Cs5HoTe4 (I4_1/amd, no. 141) / GGA-PBE / mean atomic volume: 61 Å3/atom
ZrMnCu2Be2 (Cmmm, no. 65) / r²SCAN / mean atomic volume: 13 Å3/atom
Ag2NiO2 (R-3m, no. 166) / GGA-PBEsol / mean atomic volume: 12 Å3/atom; vs measured: volume = 11.82 Å³/atom (diffraction)
Ti3MoAs2 (P2_1/m, no. 11) / r²SCAN / mean atomic volume: 16 Å3/atom
LiCaFeF6 (P-31c) / r²SCAN / mean atomic volume: 12 Å3/atom
NaIr4B4 (P4_2/n, no. 86) / GGA-PBE / mean atomic volume: 13 Å3/atom
Rb2CrTe2 (Ibam, no. 72) / r²SCAN / mean atomic volume: 40 Å3/atom
NH4PCl4 (P-1, no. 2) / r²SCAN+D4 / mean atomic volume: 17 Å3/atom